Simulation summary

| Crystal | Space group | System | Theory | Remark | Result | expt. |
|---|---|---|---|---|---|---|
| silica (SiO₂) | #180 | -4.5% [11̄00] uniaxial strain, lateral dimensions fixed | PET-OMAD-S (machine-learned potential) | - | total energy per atom referenced to zero strain 15.95 meV/atom; stress along the uniaxial loading direction (positive for tension) -8.163 GPa | - |
| In₂Cu₂S₃Se | #5 | (001) in-plane biaxial strain of -1% | PBE+D3 | doubtful: the gap is so narrow that the bands may be crossed or inverted | calculated E_g^dir 0.039 eV | CuInSe0.5S1.5 (alloy, I-42d): band gap = 1.33 eV (film, 295 K, optical transmission) |